Calculated properties

Crystal & Space group & System & Method & Result & experiment \\
\hline
Mg₃Zn₄O₇ & R3m, #160 & R3m ordering, 29% unlike pairs & SevenNet-l3i5 (machine-learned potential) & enthalpy of formation -1.94 eV/atom & - \\
In₃P₂As & Cc, #9 & - & DFT-PBEsol & unit-cell edge length a 7.283 Å; unit cell dimension b 12.62 Å; c 7.281 Å; theoretical density 5.066 g/cm^3; mean nearest-neighbour distance 2.559 Å; conventional-cell β 109.4 ° & - \\
ZrSnTe4 & - & sheet, +1% biaxial strain in its plane & DFT-PBE & electron work function 5.34 eV & - \\
PbZrO3 & Amm2 & -2.4% biaxial strain in the (001) plane & DFT-PBE & unit-cell edge length a 4.063 Å; unit cell dimension b 5.782 Å; c 6.223 Å; theoretical density 7.869 g/cm^3; mean nearest-neighbour distance 2.096 Å; minimum distance from Zr to its nearest neighbors 2.011 Å & PbZrO3 (Amm2): a = 4.134, b = 5.89, c = 5.897 Å (diffraction, on the paper's own axes); unstrained PbZrO3 (Pbam): density 8.3 g/cm³ \\